Calculated properties

ordered In$_{0.5}$Ga$_{0.25}$Al$_{0.25}$Sb$_{0.75}$As$_{0.25}$ (P1)
functional: PBEsol0
calculated smallest direct gap: 1.558 eV

LuS$_{2}$ (C2/m)
functional: HSE06
calculated smallest direct gap: 3.135 eV

ZrSiC$_{2}$ (P3m1)
functional: PBEsol
calculated smallest direct gap: 0.835 eV

ordered Mg$_{0.5}$Zn$_{0.5}$O (I4$_{1}$/amd), at p = 7.5 GPa
functional: LDA
calculated smallest direct gap: 3.776 eV
observed: Mg0.5Zn0.5O (alloy, P63mc): band gap 4.5 eV (film)

AcGaF$_{6}$ (R-3m), at p = 12 GPa
functional: r2SCAN50
calculated smallest direct gap: 13.45 eV

ordered TlGaS$_{1.5}$Te$_{0.5}$ (P3m1), at p = 1 GPa
functional: HSE06+D3(BJ)
calculated smallest direct gap: 0.422 eV

Mg$_{7}$S$_{2}$Se$_{3}$Te$_{2}$ (R3m)
functional: r2SCAN
calculated smallest direct gap: 2.004 eV

InGa3Sb3As (Pmm2), +1.5% uniaxial strain along [100]
functional: HSE06
calculated smallest direct gap: 0.275 eV

MgCd3SeSTe2 (Pm)
functional: HSE06
calculated smallest direct gap: 1.621 eV

BaS (P6$_{3}$/mmc)
functional: LDA
calculated smallest direct gap: 1.926 eV
observed: BaS (NaCl type, Fm-3m): smallest direct gap 3.94 eV (single crystal, 2 K, direct gap at X point)

ordered In$_{0.75}$Al$_{0.25}$P$_{0.75}$As$_{0.25}$ (Amm2)
functional: revTPSS
calculated smallest direct gap: 1.027 eV

hexagonal ZnS, [1-100], [0001] shear strain component = +4.5%
functional: HSE06
calculated smallest direct gap: 3.271 eV
energy relative to the unstrained cell: 3.649 meV/atom
shear stress: 1.299 GPa
observed: unstrained ZnS (2H, P63mc): band gap 3.91 eV (2 K, gap at Gamma)